Al3AsP2 [#156], [1-100] axis strained uniaxially by -0.75% by PBEsol → volume per atom 21.2 Å³ per atom
GaScIn2N4 [Cmmm] by PET-OMat-S (machine-learned potential) → volume per atom 11.9 Å³ per atom
MnP-type tungsten phosphide [#62], biaxially strained by +4.5% in the (001) plane by r²SCAN → volume per atom 15.3 Å³ per atom; vs measured: unstrained WP (Pnma): volume = 14.39 Å³/atom (diffraction)
antiperovskite CNi3Zn, biaxially strained by +0.8% in the (001) plane by CHGNet 0.3.0 (machine-learned potential) → volume per atom 10.7 Å³ per atom
SbTe5 [#10], biaxially strained by +3% in the (001) plane by r²SCAN → volume per atom 34.0 Å³ per atom
Na4SSe3Sn2Te2 [#1] by HSE06 → volume per atom 34.3 Å³ per atom
ordered Nb0.5Ta0.5Ru2 [#38] by r²SCAN → volume per atom 15.3 Å³ per atom
FeSi2 [I4/mcm] by OFR2 (remark: not the ground state) → volume per atom 12.1 Å³ per atom; vs measured: FeSi2 (P4/mmm): volume = 12.88 Å³/atom (diffraction)
ordered Zr0.25Ti0.75Si [#8], [100] axis strained uniaxially by +2% by MACE-MPA-0 (machine-learned potential) → volume per atom 15.7 Å³ per atom
Al9LaY2 [#166] by PBEsol → volume per atom 19.6 Å³ per atom
Mg2SSe [P-4m2], -1.2% uniaxial strain along [001] by r²SCAN → volume per atom 24.3 Å³ per atom
AsCu4Pd [#216] by PET-OMAD-S (machine-learned potential) → volume per atom 13.0 Å³ per atom